Computed values

ordered ZnS0.5Te0.5 (P3m1) by HSE06@PBE → calculated Eg^dir 1.205 eV
MnFePd6 (P4/mmm), on the lattice of MnFeNi6 by DFT (PBEsol) → density of states within about 0.2 eV of the Fermi energy 0.739 states/eV per atom, spin polarization P close to the Fermi level 0.92 %, maximum local spin moment 3.315 Bohr magnetons
SnGe (P3m1) by PET-OMAD-S (machine-learned potential) → elastic stiffness constant C44 19.76 GPa, Hill-averaged Poisson ratio 0.297, calculated Vickers hardness (empirical relation) 3.456 GPa, vL (polycrystal) 3.780 km/s, polycrystalline transverse sound velocity 2.031 km/s, Debye temperature from elastic constants 220.7 K
Ta3Mg (Pm-3n) by PET-OMAD-S (machine-learned potential) → E_f 0.30 eV/atom
cubic perovskite STO, fixed BaTiO3 cell by DFT (PBEsol) (remark: without LO-TO splitting) → highest-frequency Γ mode without LO–TO splitting 476 cm-1; vs measured: unstrained SrTiO3 (cubic perovskite, Pm-3m): highest zone-centre phonon 546 cm⁻¹ (earlier experimental reports)
HfZrTaN3 (P-3m1) by MACE-MPA-0 (machine-learned potential) → lowest zone-center optical phonon frequency (negative if imaginary) 43.39 cm-1
Mg10LiPb (P-62m) by DFT (PBEsol) → density of states within about 0.4 eV of the Fermi energy 0.372 states/eV per atom
K2PbSnBr6 (P4/mmm), at a pressure of 2 GPa by PBE+D3 → electron effective mass 0.10 m₀
Au3Ag3Sn2 (Pmm2), under uniaxial strain of +0.8% in the [010] direction by PET-OMAD-S (machine-learned potential) → ΔE vs. the undeformed cell 0.244 meV atom⁻¹, uniaxial stress (+ tensile, − compressive) 0.493 GPa
Sn2Ge2SSe3 (Pm), -2% biaxial strain in the (001) plane by rev-vdW-DF2 → cell volume per atom 24.2 Å3/atom
MgCd2HgSe4 (Pmm2), under uniaxial strain of -1.5% in the [010] direction by DFT (PBE) → cell volume per atom 29.1 Å3/atom
Pb2In2O5 (Ima2) by SevenNet-l3i5 (machine-learned potential) (remark: without LO-TO splitting) → highest-frequency Γ mode without LO–TO splitting 600 cm-1
Mo3ReS8 (Pmm2), under uniaxial strain of +1.5% in the [010] direction by PBE+D3(BJ) → maximum distance from Mo to its first-shell neighbors 2.440 Å
diamond cubic silicon (Fd-3m) by HSE06@PBE → calculated VBM–CBM gap 1.16 eV; vs measured: band gap 1.1 eV (bulk)
C54 titanium disilicide (Fddd), (001) in-plane biaxial strain of +1.5% by PET-OMAD-S (machine-learned potential) → cell volume per atom 14.1 Å3/atom; vs measured: unstrained TiSi2 (Fddd): volume 14.14 Å³/atom (diffraction)
vanadium nitride (P6_3/mmc), NiAs-type input structure by DFT (PBE) → density of states within about 0.2 eV of the Fermi energy 0.497 states/eV per atom, mean Fermi velocity ⟨vF⟩ 2.720 10⁵ m/s, relative energy vs. the P63/mmc polymorph 39.46 meV atom⁻¹
zinc chromite (I4_1/amd) by r2SCAN meta-GGA → cell volume per atom 10.3 Å3/atom; vs measured: ZnCr2O4 (Fd-3m): volume 10.32 Å³/atom (298 K, diffraction)
Ba2SbVO6 (P4/mmm), alternating spin-up and spin-down (110) planes by DFT (PBE) → maximum local spin moment 0.864 Bohr magnetons, energy relative to the ferromagnetically initialized configuration 109.0 meV per V atom
Ag2CuNi (P4/mmm), at a pressure of 16 GPa by AM05 → density of states within about 0.2 eV of the Fermi energy 0.516 states/eV per atom
2H-tungsten disulfide (P6_3/mmc) by r2SCAN+rVV10 → cell volume per atom 18.1 Å3/atom; vs measured: volume 17.68 Å³/atom (diffraction)
CdI2-type magnesium iodide by PBE+D3(BJ) → elastic stiffness constant C33 22.21 GPa, elastic stiffness constant C44 5.88 GPa, Hill-averaged Poisson ratio 0.250
InAl2NP2 (I-4m2) by DFT-LDA → lowest zone-center optical phonon frequency (negative if imaginary) 81.91 cm-1
Al2InGa3N3Sb3 (P31m) by DFT-LDA → E_f -0.26 eV/atom
zinc oxide (R-3m), fixed NiO cell by AM05 → shear modulus (VRH average) 112.3 GPa, modulus of elasticity (Hill average) 300.1 GPa, elastic stiffness constant C11 440.5 GPa, elastic stiffness constant C12 221.6 GPa, elastic stiffness constant C13 250.3 GPa, elastic stiffness constant C33 422.9 GPa; vs measured: unstrained ZnO (P63mc): shear modulus 45.5 GPa (single crystal, 298 K); unstrained ZnO (wurtzite, P63mc): Young's modulus 124 GPa
ordered W0.5Mo0.5S2, freestanding sheet, +3% in-plane uniaxial strain perpendicular to the shortest lattice vector by DFT-LDA → lowest zone-center optical phonon frequency (negative if imaginary) 138.9 cm-1
YScInN3 (Imm2) by DFT (PBEsol) (remark: doubtful) → hole effective mass (harmonic mean over directions) 0.618 m₀
LuSi2NbO8 (I-4m2) by MACE-MPA-0+D3(BJ) (machine-learned potential) → K0 211 GPa
molybdenum sulfide selenide (C2/m), (100) in-plane biaxial strain of -1% by r2SCAN+D3(BJ) → cell volume per atom 18.9 Å3/atom
KLaHf2O6 (I-42m), under uniaxial strain of +3% in the [001] direction by DFT (PBEsol) → lowest zone-center optical phonon frequency (negative if imaginary) -69.24 cm-1
TbFeP2 (P4/nmm) by DFT (PBE) (remark: 4f levels left out) → calculated band gap on the k-point mesh, which may exceed the true gap (0 if below 0.1 eV) 0.00 eV
TiMoS2Se2 (P3m1) by LAK (remark: doubtful) → density of states within about 0.2 eV of the Fermi energy 0.130 states/eV per atom
In2Ga2PSb3 (Amm2), (001) in-plane biaxial strain of +1.6% by PBE+D3 → ΔE vs. the undeformed cell 2.959 meV atom⁻¹, average in-plane normal stress (+ tensile, − compressive) 1.049 GPa